* Zr2Co2Ga in Immm: r2SCAN shear modulus 55 GPa, Young's modulus 147 GPa
* MgZr$_{2}$Cu in P4/mmm, (001) slab: RPBE (remark: relaxed again to a c axis 10% longer than its try's) adsorption energy of CO by RPBE -3.30 eV
* Zr$_{3}$NbC$_{4}$ in R$\bar{3}$m: revTPSS magnetic moment 0.00 μB per atom
* Bi1 K2 Rb1 Se3 in P2₁3, cubic: r2SCAN+rVV10 volume 33.9 Å³ per atom
* CsNaTiO$_{3}$ in Cmcm: DD-r2SCANH with spin-orbit coupling excess of the least direct gap over the band gap by DD-r2SCANH 0.06 eV
* BaCu$_{2}$Al$_{3}$ in P6/mmm: r2SCAN+rVV10 mean surface energy of the equilibrium shape 1.108 J/m², share of the equilibrium shape on its main form of face 31 %, flatness of the equilibrium shape 1, elongation of the equilibrium shape 1.28, sphericity of the equilibrium shape 0.96, formation energy of a 5 nm particle -0.075 eV per atom
* wurtzite GaN: r2SCAN+rVV10 volume 11.3 Å³ per atom; vs expt.: volume 11.52 Å³/atom (diffraction)
* Li$_{3}$Ni$_{4}$Al$_{2}$ in P$\bar{3}$m1: r2SCAN volume 11.5 Å³ per atom
* CaAl2O4 in Fd-3m, (311) surface: r2SCAN+rVV10 (remark: perhaps lowered by a distortion) surface energy 1.16 J/m²
* stannite Cu$_{2}$MgSnSe$_{4}$: r2SCAN shear modulus 22 GPa, Young's modulus 59 GPa
* C40 TaSi2 in P6422, dilute Ge solute: r2SCAN heat of solution of Ge 0.29 eV, heat of solution of Ge at saturation 0.29 eV, change of volume by one atom of Ge 2.3 Å³
* Ag2PbSe2 in P-3m1: rev-vdW-DF2 magnetic moment 0.00 μB per atom
* Mg$_{16}$Hf$_{7}$ZrO$_{32}$ in C2/m: r2SCAN bulk modulus 143 GPa
* CsOsO$_{3}$N in Pnma, (210) slab: r2SCAN ionization energy 7.13 eV
* ErPt$_{2}$Si$_{2}$ in I4/mmm, vacancy: Pt: r2SCAN, with the LDA for the positron, unrelaxed (remark: may be much too long) positron lifetime with Pt missing 222 ps
* Ti$_{5}$Al$_{2}$C$_{3}$ MAX phase, dilute Cu impurity: r2SCAN heat of solution of Cu 0.73 eV, heat of solution of Cu at saturation 1.04 eV, change of volume by one atom of Cu -1.9 Å³, excess of the heat at saturation over that from the element 0.30 eV
* GeSi$_{26}$C$_{27}$ in F$\bar{4}$3m: r2SCANh magnetic moment 0.00 μB per atom
* BaMg2O3 in Cmc21: r2SCAN hole self-trapping energy 0.549 eV, depth of the self-trapped hole's level 1.49 eV
* Heusler MgNi$_{2}$In: r2SCAN formation energy -0.18 eV per atom
* AcSc$_{11}$Al$_{12}$N$_{24}$ in Pm, (13$\bar{1}$) slab: r2SCAN surface energy 1.56 J/m²
* AlB2-type YB2 in P6/mmm, (10-11) surface: r2SCAN+rVV10 work function 3.30 eV
* Pt$_{6}$ZnSb in Fm$\bar{3}$m: r2SCAN shear modulus 60 GPa, Young's modulus 165 GPa
* KCu$_{3}$S$_{2}$ in C2/m: r2SCAN+rVV10 formation energy -0.57 eV per atom
* Nb4SiC3 in P63/mmc, (20-21) surface: r2SCAN surface energy 2.21 J/m²